Simulation summary

| crystal | space group | system | method | remark | result | expt. |
|---|---|---|---|---|---|---|
| trigonal LaScCN2O2 | P3m1 | - | mBEEF | doubtful | hole mass (harmonic mean over directions) 1.490 m_e | - |
| cristobalite-type boron arsenate | - | +2.4% equibiaxial strain in (110) | LDA | - | volume 11.0 Å³ per atom | unstrained BAsO4 (I-4): volume = 11.26 Å³/atom (diffraction) |
| tetragonal In3NAs2 | I-4m2 | - | GGA-PBEsol | - | formation energy 0.03 eV per atom | - |
| monoclinic K2Na2SnO4 | C2/m | - | SevenNet-l3i5+D3(BJ) (machine-learned potential) | - | lowest optical phonon at the zone centre (negative if imaginary) 113.6 cm⁻¹ | - |